DFT results

With DFT (r2SCAN), we obtain for W replacing vanadium (site 2 of 8) in Co1 Ge2 Ir1 V2 (Pm, #6) (1 in every 16 substituted) an a of 6.940 angstrom, a lattice parameter b of 3.985 angstrom, a unit-cell edge length c of 13.24 angstrom, a mean dopant-site bond length (CN = 10) of 2.724 angstrom and a per-atom volume change ΔV/V_0 of 0.461 %. Calculations on Co replacing Fe (next to 4 Fe and 8 Ni) in Fe6 Mn1 Ni2 Pt1 (P4mm, #99) (with 8.33% cobalt) with DFT (r2SCAN) yield an a of 2.656 angstrom, a unit-cell edge length c of 17.53 angstrom, a mean dopant-site bond length (CN = 12) of 2.548 angstrom and a per-atom volume change ΔV/V_0 of -0.454 %. Calculations on C1 Co1 Zr1 (P-62m, #189) with DFT (r2SCAN) yield an a of 6.037 angstrom and a unit-cell edge length c of 3.258 angstrom. With r2SCAN+D3(BJ), we obtain for Br1 I2 Nb1 O1 (C2, #5) an a of 14.47 angstrom, a lattice parameter b of 3.908 angstrom and a unit-cell edge length c of 12.21 angstrom. Calculations on Al substituting for Ge in GeHfO3 (R3m) (1 in 7) with DFT (r2SCAN) yield an a of 5.777 angstrom, a unit-cell edge length c of 7.298 angstrom, a mean dopant-site bond length (CN = 3) of 1.838 angstrom and a per-atom volume change ΔV/V_0 of -0.044 %. Calculations on Sc replacing Zr in Co1 Ir1 Zr2 (P4/mmm, #123) (1 in every 16 substituted) with DFT (r2SCAN) (remark: not the ground state) yield an a of 4.588 angstrom, a unit-cell edge length c of 3.284 angstrom, a mean dopant-site bond length (CN = 8) of 2.834 angstrom and a per-atom volume change ΔV/V_0 of -0.306 %. With DFT (r2SCAN), we obtain for F substituting for N in Ti2ZnN (P63/mmc) (1 in 8) an a of 3.003 angstrom, a unit-cell edge length c of 13.39 angstrom, a mean dopant-site bond length (CN = 6) of 2.211 angstrom and a per-atom volume change ΔV/V_0 of 0.544 %. With DFT (r2SCAN), we obtain for Pb substituting for Sn (site 2 of 2) in CuSn2Sb3 (Cc) (1 in 12) an a of 7.775 angstrom, a lattice parameter b of 13.44 angstrom, a unit-cell edge length c of 7.775 angstrom, a mean dopant-site bond length (CN = 4) of 2.936 angstrom and a per-atom volume change ΔV/V_0 of 0.480 %. Calculations on Ga replacing Si (8-fold site) in Ba1 Pd6 Si4 (P-6m2, #187) (1 in every 12 substituted) with DFT (r2SCAN) yield an a of 7.121 angstrom, a unit-cell edge length c of 4.087 angstrom, a mean dopant-site bond length (CN = 8) of 2.655 angstrom and a per-atom volume change ΔV/V_0 of 0.463 %. With DFT (r2SCAN), we obtain for Au12 Cd1 Mg19 (P312, #149) an a of 7.957 angstrom and a unit-cell edge length c of 11.23 angstrom. With DFT (r2SCAN), we obtain for Se replacing I (next to 1 Bi, 4 I, 4 O and 4 Y) in a sheet of Bi1 I2 O2 Y1 (1 in every 8 substituted) an a of 3.962 angstrom, a height difference Δz between the highest and lowest atoms of 6.131 angstrom, a mean dopant-site bond length (CN = 13) of 3.450 angstrom and a relative change in area per atom of -0.432 %. With DFT (r2SCAN), we obtain for Pb replacing Ga (site 2 of 5) in As7 Ga5 In3 Sb1 (P1, #1) (1 in every 10 substituted) an a of 4.208 angstrom, a lattice parameter b of 9.381 angstrom, a unit-cell edge length c of 11.14 angstrom, a mean dopant-site bond length (CN = 4) of 2.775 angstrom and a per-atom volume change ΔV/V_0 of 2.756 %. Calculations on Ag1 Sr4 (Fdd2, #43) with DFT (r2SCAN) yield an a of 14.65 angstrom, a lattice parameter b of 15.36 angstrom, a unit-cell edge length c of 8.814 angstrom, a density of 3.069 g/cm^3, a mean nearest-neighbour distance of 3.148 angstrom and a minimum nearest-neighbour distance of 3.140 angstrom. Calculations on Sb2S2Se (C2/m) with r2SCAN+D3(BJ) yield an a of 14.63 angstrom, a lattice parameter b of 3.830 angstrom and a unit-cell edge length c of 9.528 angstrom. Calculations on Be1 Hg3 Te4 (P-43m, #215) with DFT-PBEsol yield an a of 6.275 angstrom, a density of 7.535 g/cm^3, a mean nearest-neighbour distance of 2.595 angstrom and a ⟨d_NN⟩ for Te of 2.465 angstrom. With DFT-PBEsol, we obtain for BaSrZn2 (R3m) an a of 4.525 angstrom and a unit-cell edge length c of 23.69 angstrom. With DFT (r2SCAN), we obtain for Ir replacing Mo (site 1 of 2) in δ3-MoN (with 4.17% iridium) an a of 5.742 angstrom, a unit-cell edge length c of 5.645 angstrom, a mean dopant-site bond length (CN = 6) of 2.233 angstrom and a per-atom volume change ΔV/V_0 of 0.306 %. With DFT (r2SCAN), we obtain for Cd substituting for Mg (3-fold site) in Ca3Mg7Zn4 (C2/m) (1 in 21) an a of 16.76 angstrom, a lattice parameter b of 4.454 angstrom, a unit-cell edge length c of 10.65 angstrom, a mean dopant-site bond length (CN = 3) of 2.792 angstrom and a per-atom volume change ΔV/V_0 of -0.422 %. Calculations on Na replacing Zr in WC-type ZrTe (with 2.78% sodium) with DFT (r2SCAN) yield an a of 3.815 angstrom, a unit-cell edge length c of 3.870 angstrom, a mean dopant-site bond length (CN = 6) of 2.968 angstrom and a per-atom volume change ΔV/V_0 of 0.539 %. With DFT (r2SCAN), we obtain for Au substituting for Cd in CdZnSi2P4 (I-4) (1 in 5) an a of 5.526 angstrom, a unit-cell edge length c of 10.43 angstrom, a mean dopant-site bond length (CN = 4) of 2.427 angstrom and a per-atom volume change ΔV/V_0 of -0.774 %. Measurements on LaInO3 (Pnma) find a = 5.94, b = 8.216, c = 5.723 Å (295 K, diffraction, on the paper's own axes). Calculations on orthorhombic LaInO3 (Pnma, #62) with hybrid DFT (HSE06) yield an a of 5.941 angstrom, a lattice parameter b of 8.242 angstrom and a unit-cell edge length c of 5.716 angstrom. With DFT (r2SCAN), we obtain for Fe1 Li1 O6 Pb2 (R3, #146) an a of 5.358 angstrom and a unit-cell edge length c of 13.80 angstrom. With DFT (r2SCAN), we obtain for Be replacing Ga (next to 3 As and 1 P) in As7 Ga8 P1 (I-42m, #121) (1 in every 16 substituted) an a of 5.593 angstrom, a unit-cell edge length c of 22.52 angstrom, a mean dopant-site bond length (CN = 4) of 2.274 angstrom and a per-atom volume change ΔV/V_0 of -1.749 %. With DFT (r2SCAN), we obtain for Ir3 La1 Pt2 (P6/mmm, #191) an a of 5.362 angstrom and a unit-cell edge length c of 4.353 angstrom.